HSE run on SnAg2BaS4 [I222], -1.2% axial strain in the [010] direction finished: volume = 26 Å³ per atom; vs measured: unstrained SnAg2BaS4 (I222): volume = 24.78 Å³/atom (diffraction)
MVS run on SnZr3O8 [P-43m] finished: computed electronic band gap = 4.7 eV
GGA-PBEsol run on ZnPbSrO2ICl [Cm] finished: average electron effective mass = 0.63 m_0
rigid-ion Morse (force field) run on magnesium orthogermanate [Fd-3m], P = 9 GPa finished: volume = 10 Å³ per atom; vs measured: Mg2GeO4 (Fd-3m) at ambient pressure: volume = 10.01 Å³/atom (diffraction)
SOGGA11 run on CuAuV4C2 [P-6m2] finished: volume = 12 Å³ per atom
r²SCAN run on RuAl [P2/m] finished: volume = 14 Å³ per atom; vs measured: RuAl (Pm-3m): volume = 13.39 Å³/atom (diffraction)
HSE run on VTa5 [P-3m1] (remark: without LO-TO splitting) finished: maximum zone-center phonon frequency (no LO-TO splitting) = 198 cm⁻¹
GGA-PBEsol run on MoTiCSi [Pmm2] finished: bulk modulus B0 = 189 GPa
HSE run on beryllium telluride [P42/mnm] finished: computed electronic band gap = 2.7 eV; vs measured: BeTe (F-43m): band gap = 2.8 eV (indirect)
LAK run on CoTi2 [I4/mmm] finished: formation energy from the elements = -0.2 eV atom⁻¹
HSE run on SrCaZn2Cl8 [I-4], +5.4% shear strain between [001] and [110] finished: computed direct band gap = 5.936 eV
GGA-PBEsol run on NiW [Cmcm] (remark: doubtful) finished: mean Fermi velocity ⟨vF⟩ = 3.719 10⁵ m/s
optB88-vdW run on Pd2Nb3 [I4/mmm], +1.5% equibiaxial strain in (001) finished: average DOS within approximately ±0.2 eV of the Fermi level = 0.825 states/eV per atom
MACE-MPA-0 (machine-learned potential) run on GaAlSe5 [I-4] finished: formation energy from the elements = -0.5 eV atom⁻¹
MACE-MPA-0 (machine-learned potential) run on Cr2LaSi2C [P4/mmm] finished: volume = 15 Å³ per atom
GGA-PBEsol run on TaZrZn [Cmme] finished: lowest optical phonon frequency at Γ (imaginary shown as negative) = 40.15 cm⁻¹